First-principles data

crystal & symmetry & case & theory & remark & result & measured \\
\hline
Rb2PtC2 & P-3m1 & on the lattice of K2PtC2 & HSE06@PBE & - & calculated energy gap 2.02 eV & - \\
Ta & Im-3m & +0.5% biaxial strain in the (001) plane & DFT (PBEsol) & - & calculated energy gap 0.00 eV & unstrained Ta (Im-3m): band gap 0 eV (a metal, no gap) \\
cubic pyrochlore Ta$_{2}$Ca$_{2}$O$_{7}$ & - & - & revTPSS & - & average electron effective mass 0.71 m_e & - \\
WNb$_{4}$C$_{2}$N$_{3}$ & P$\bar{6}$m2 & - & DFT (PBE) & - & ΔH$_{f}$ -0.81 eV per atom & - \\
lanthanum chromium oxide (LaCrO₃) & Pm3̄m & - & DFT (PBEsol) & not the ground state & net magnetization 0.60 μ_B/atom & - \\
GeSi$_{5}$N$_{8}$ & Pm & sheared by +4.5% between the [010] and [001] axes & DFT-LDA & - & average electron effective mass 0.51 m_e & - \\
Ga$_{2}$InP$_{3}$ & Cm & +1.5% [100] uniaxial strain & DFT (PBEsol) & - & harmonic mean of the directional hole effective masses 0.227 m_e; strain energy 1.623 meV per atom; uniaxial stress (+ tensile, − compressive) 1.668 GPa & - \\
Pt$_{2}$Na & Fd$\bar{3}$m & in the NaAg$_{2}$ lattice & vdW-DF-cx & - & softest optical mode frequency at q = 0 (negative if unstable) 66.19 cm^-1 & - \\
Bi$_{4}$Pt & P4/nbm & - & PET-OMat-S (machine-learned potential) & - & ΔH$_{f}$ -0.10 eV per atom & - \\
ZnSc2O4 & Fd-3m & +1% biaxial strain in the (001) plane & B3LYP & - & calculated energy gap 5.16 eV & - \\
NbTa$_{4}$HfC$_{6}$ & P3m1 & +1.2% [11$\bar{2}$0] uniaxial strain & PET-OMat-S (machine-learned potential) & - & mean atomic volume 11.5 Å³ per atom & - \\
ZrTiC$_{2}$ & P4/mmm & in the TiTaC$_{2}$ lattice & revPBE & - & calculated energy gap 0.00 eV & - \\